First-principles data

| Formula | Space group | System | Theory | Remark | Result | expt. |
|---|---|---|---|---|---|---|
| Pd | - | - | PBE+SOC | - | density of states within about 0.2 eV of the Fermi energy 2.121 states/eV per atom; average vF 2.812 10⁵ m/s | - |
| monoclinic B3Al3As3Bi2Sb | No. 8 | - | GGA-PBE | - | average electron effective mass 0.06 m₀ | - |
| tetragonal VSi5C6 | No. 115 | at a pressure of 2.5 GPa | GFN1-xTB (tight binding) | - | mean atomic volume 11.0 Å³ per atom | - |
| monoclinic VMnAs2Br2 | No. 6 | - | MS2 | - | maximum spin magnetic moment on a single atom 3.243 μB | - |
| trigonal ordered GaTe0.25Se0.75 | No. 156 | +1% [0001] uniaxial strain, lateral dimensions fixed | PBE+D3(BJ) | - | average electron effective mass 0.09 m₀ | - |
| C | - | two-dimensional (2D) nanosheet, uniaxial strain εyy = -1%, y in-plane and ⊥ shortest lattice vector | PW91 | - | electron work function 4.46 eV | - |
| orthorhombic NiSb | No. 63 | - | GGA-PBE | - | density of states within about 0.4 eV of the Fermi energy 0.520 states/eV per atom | - |
| tetragonal YGa6InN8 | No. 111 | - | GFN1-xTB (tight binding) | - | mean atomic volume 13.0 Å³ per atom | - |
| HgBa2Ca2Cu3O8 | P4/mmm | - | GGA-PBEsol | - | lattice constant a 3.841 angstrom; lattice constant c 15.96 angstrom; theoretical density 6.164 g/cc; average nearest-neighbour interatomic distance 2.102 angstrom | a = 3.85, c = 15.85 Å (oxygen content 8+δ) |
| Al2NBr | P-6m2 | - | r2SCAN+rVV10 | - | theoretical density 3.102 g/cc; average nearest-neighbour interatomic distance 2.223 angstrom; lattice constant a 3.180 angstrom; lattice constant c 18.08 angstrom; mean distance d_avg of the 3 nearest atoms from the Al site 2.223 angstrom | - |
| rhombohedral Al2ScLaO6 | No. 155 | - | SevenNet-0+D3(BJ) (machine-learned potential) | - | ΔEf -3.34 eV per atom | - |
| Ga2TeS | Fmmm | at 1.5 GPa | GGA-PBEsol | - | mean atomic volume 22.6 Å³ per atom | - |
| monoclinic Nb2TaHfN4 | No. 10 | - | revTPSS | - | computed E_gap 0.00 eV | - |
| cubic perovskite HfCaO3 | No. 221 | - | AM05 | - | lowest zone-centre optic mode frequency (negative when imaginary) -157.2 cm⁻¹ | - |
| RuPdNi2Si4 | Pm | +2.25% uniaxial strain along [010] | GGA-PBE | - | density of states within about 0.2 eV of the Fermi energy 0.290 states/eV per atom | - |
| orthorhombic W4Ti3 | No. 69 | [001] axis strained uniaxially by +0.8% | PET-MAD-S 1.6 (machine-learned potential) | - | mean atomic volume 16.4 Å³ per atom | - |
| rhombohedral ordered Sc0.2Ga0.4Al0.4N | No. 160 | at a pressure of 2.5 GPa | PET-OMAD-S (machine-learned potential) | - | mean atomic volume 11.4 Å³ per atom | - |
| ZrSnSSe3 | P3m1 | +2.4% biaxial strain in the (0001) plane | r2SCAN+D3(BJ) | - | harmonic mean of the directional hole effective masses 0.650 m₀; strain energy Es 12.29 meV/atom; mean in-plane stress σ∥ (positive = tensile) 3.165 GPa | - |
| R8 Sn | R-3 | - | PET-OMAD-S (machine-learned potential) | - | elastic stiffness c44 20.04 GPa; VRH Poisson's ratio 0.284; calculated Vickers hardness (empirical relation) 2.996 GPa; polycrystalline longitudinal sound velocity 3.194 km s⁻¹; transverse wave speed cT in a polycrystalline solid 1.753 km s⁻¹; Debye temperature from elastic constants 186.2 K | Sn (I41/amd): Poisson's ratio = 0.34 (polycrystal, rolled), Vickers hardness = 7 kgf/mm², or 0.069 GPa (microhardness), transverse speed of sound = 1.67 km/s (polycrystal, 295 K); Sn (phase not stated): longitudinal speed of sound = 3.32 km/s (plate (bulk) velocity); Sn (white): Debye temperature = 200 K (low temperature limit) |
| tetragonal Nb2Se5 | No. 139 | - | MACE-MPA-0 (machine-learned potential) | without LO-TO splitting | top zone-centre optical mode 262 cm⁻¹ | - |
| Hf6CoNi3Si6 | Cm | +1.5% biaxial strain in the (001) plane, other dimensions held | GGA-PBEsol | - | average nearest-neighbour interatomic distance 2.452 angstrom; shortest bond length from Si to its first coordination sphere 2.267 angstrom; longest Si–neighbour distance in the first coordination sphere 2.971 angstrom | - |
| RbSr2AsI2 | P-6m2 | - | GGA-PBE | - | computed minimum direct energy gap 0.905 eV | - |
| cubic AlTlMg2 | No. 216 | - | rSCAN | doubtful | average vF 8.977 10⁵ m/s | - |
| cubic SnAlCoMn | No. 216 | - | PET-OMat-S (machine-learned potential) | - | lowest zone-centre optic mode frequency (negative when imaginary) 100.2 cm⁻¹ | - |
| rhombohedral ordered Sn0.1Ge0.1Si0.8C | No. 160 | - | GGA-PBEsol | - | theoretical density 4.043 g/cc; average nearest-neighbour interatomic distance 1.896 angstrom; lattice constant a 3.142 angstrom; lattice constant c 77.27 angstrom; mean distance d_avg of the 4 nearest atoms from the Ge site 1.955 angstrom | - |
| auricupride (Cu3Au) | - | [001] axis strained uniaxially by +3% | r²SCAN | - | mean atomic volume 13.1 Å³ per atom | unstrained Cu3Au (Pm-3m): volume = 13.08 Å³/atom (diffraction) |
| rhombohedral AlGaO3 | No. 161 | [0001] axis strained uniaxially by -3% | SevenNet-l3i5 (machine-learned potential) | - | strain energy Es 8.727 meV/atom; σ (uniaxial, tension positive) -9.841 GPa | - |
| tetragonal InSr2PO6 | No. 123 | - | GGA-PBEsol | - | ΔEf -2.22 eV per atom | - |
| Ti3Se5S | - | sheet, +1% biaxial strain in its plane | PET-MAD-S 1.6 (machine-learned potential) | - | strain energy Es 1.888 meV/atom; average in-plane stress σ2D (+ tensile, − compressive) 0.829 N/m | - |
| Ge4TeSe3 | R3m | - | LDA | - | B0 50 GPa | Ge4TeSe3 (alloy, P63mc): bulk modulus = 20 GPa (synchrotron powder XRD in a diamond anvil cell) |
| cubic AlLu4LiSe8 | No. 216 | biaxially strained by -2.4% in the (110) plane | HSE06@PBE | - | computed minimum direct energy gap 1.302 eV | - |
| anatase TiO2 | - | biaxially strained by +1% in the (001) plane | GFN1-xTB (tight binding) | - | lowest zone-centre optic mode frequency (negative when imaginary) -33.71 cm⁻¹ | - |